DFT results

Cu3AsS4 in P-43m, Li substituting for As, 1 in 8 by r2SCAN meta-GGA → lattice parameter a 5.259 angstrom, average distance from the impurity site to the 4 nearest atoms 2.397 angstrom, volume change per atom -0.153 %
tetragonal AsBiK2Mg2 in P4mm by DFT (PBEsol) → effective mass of electrons 0.09 mₑ
TiRePd5Cu in Immm by SevenNet-l3i5 (machine-learned potential) → mean atomic volume 14.9 A^3/atom
Co3Pd2 in P63/mmc by PBEsol+DMFT → maximum long-time d-shell magnetic moment in the paramagnetic phase 1.685 μB, max. instantaneous d moment 1.916 μB
tetragonal O4VY in I41/amd, carbon dopant on an oxygen site (C_O), 1 in every 24 substituted by HSE06 hybrid DFT → lattice parameter a 7.146 angstrom, c lattice constant 6.299 angstrom, ⟨d_NN⟩ at the dopant site 1.860 angstrom, volume change per atom 1.234 %
Mn6Co5Ni in Immm, (001) surface, 18.0 Å film by r2SCAN meta-GGA → total magnetic moment per atom 2.29 μ_B/atom
Ti12AgIn3 in P4/mmm, Cd substituting for In (site 2 of 2), 1 in 6 by PET-OMat-S (machine-learned potential) → ΔE_sub 0.64 eV
θ-NTa, hydrogen dopant on a nitrogen site (HN), 12.5% H-doped by rev-vdW-DF2 → DOS near E_F (about ±0.4 eV) 0.329 states/eV per atom
monoclinic CaN4P2 in Cc, antimony dopant on a phosphorus site (SbP) (site 2 of 2), 1 in every 8 substituted by HSE06 hybrid DFT → ΔE_sub 4.28 eV
hexagonal GeSb4Te7 in P-3m1, silicon dopant on an antimony site (SiSb) (site 1 of 2), 1 in every 16 substituted by HSE06 hybrid DFT (remark: doubtful: it includes the strain energy of another functional's geometry) → ΔE_sub 0.91 eV
tetragonal Al3Cr in I4/mmm, antimony dopant on a chromium site (SbCr), 1 in every 8 substituted by HSE12s → DOS near E_F (about ±0.4 eV) 0.277 states/eV per atom, DOS spin polarization near E_F -3.72 %, total spin magnetic moment of the cell 3.735 μB, highest spin magnetic moment among all atomic sites 3.862 μB
Ga6PAs5 in C2, (100) surface, 6.0 Å film by r2SCAN+SOC (remark: doubtful: it includes the strain energy of another functional's geometry) → surface energy 0.77 J/m^2
YCuP in P-6m2, (11-20) surface, 7.8 Å film by r2SCAN+SOC → calculated bandgap energy 0.00 eV
orthorhombic HgSe in Pnma by r2SCAN+D3(BJ) → hole eff. mass (directional harmonic avg.) 0.637 mₑ, VRH shear modulus G 9.54 GPa, Hill-averaged Young's modulus 24.96 GPa, ν_H 0.308; vs experiment: HgSe (F-43m): shear modulus = 14.8 GPa (isotropic average of measured elastic constants), Poisson's ratio = 0.361 (isotropic average of measured elastic constants); HgSe (zinc blende, F-43m): hole mass = 0.78 m_e (single value)
cubic Pd7Te in Fm-3m, neutral palladium-site vacancy (VPd) (next to 12 Pd), in the tellurium-rich limit, using a cell of 32 atoms by SG4 → ΔE_f 1.50 eV
hexagonal GaN2SnZr4 in P-6m2, neutral gallium-on-zirconium antisite (GaZr) (site 1 of 2), pure-element reservoirs, 32-atom supercell by DFT (PBEsol) (remark: doubtful) → ΔE_f 3.65 eV
Ca2Pd4Ge3Si in P-4m2, neutral Pd vacancy (site 3 of 3), 30-atom cell, from the pure elements by DFT (PBEsol) → ΔE_f 1.50 eV
orthorhombic Fr2Te3 in Cmc21, (110) surface, film thickness 6.9 Å by HSE06 hybrid DFT → calculated bandgap energy 1.96 eV
monoclinic PdSrTe3Zr in P21/m by DFT (PBEsol) → lowest optical-branch frequency at the BZ center (negative for an imaginary mode) 42.96 cm^-1
GaAl4PAs4 in P1, Sb substituting for As (site 4 of 4), 1 in 12 by HSE06 hybrid DFT → ΔE_sub 0.94 eV
rhombohedral B2NP in R3m, neutral boron-site vacancy (VB) (site 1 of 4), pure-element reservoirs, 32-atom supercell by HSE06 hybrid DFT (remark: doubtful: it includes the strain energy of another functional's geometry) → ΔE_f 3.65 eV
trigonal As2MgO6 in P-31m, (11-20) surface, film thickness 7.2 Å by HSEsol → electron affinity (EA) 5.05 eV
cubic CdGeLi2 in Fm-3m, (110) surface, film thickness 4.5 Å by DFT-LDA (remark: doubtful: it includes the strain energy of another functional's geometry) → surface energy 0.63 J/m^2
tetragonal In5LaRu in P4/mmm, neutral interstitial ruthenium (Ru_i), 28-atom simulation cell by optB88-vdW → DOS near E_F (about ±0.4 eV) 0.474 states/eV per atom
monoclinic MoS2Se2W in P2/m by MS1 (remark: doubtful: it includes the strain energy of another functional's geometry) → ΔE_f -0.66 eV atom⁻¹
B3Si in Imma, Tl substituting for Si (site 1 of 2), 1 in 16 by r2SCAN meta-GGA → ΔE_sub 2.83 eV
Mg3HgTe4 in P-43m, P substituting for Te, 1 in 16 by SCAN+rVV10 (remark: doubtful: it includes the strain energy of another functional's geometry) → ΔE_sub 1.78 eV
Li2AgBiCl6 in R3, neutral Cl vacancy (site 1 of 2), 30-atom cell by r2SCAN meta-GGA → calculated largest spacing between adjacent energy levels near the Fermi level 1.189 eV, calculated occupied-unoccupied gap 1.189 eV
Ba2PdAu3Ga4 in P-4m2 by r2SCAN meta-GGA → DOS near E_F (about ±0.4 eV) 0.488 states/eV per atom
rhombohedral MoNb4S10 in R3m, neutral sulfur-site vacancy (VS) (site 5 of 10), pure-element reservoirs, 45-atom supercell by r2SCAN+D3(BJ)-ATM → ΔE_f 2.53 eV
monoclinic GeHf2NiSi in C2/m, (010) surface, film thickness 7.7 Å by HISS → calculated bandgap energy 0.00 eV
monoclinic AsITe in P21/m, two-dimensional crystal, 2 ML by rVV10 → valence band maximum below the vacuum level 5.61 eV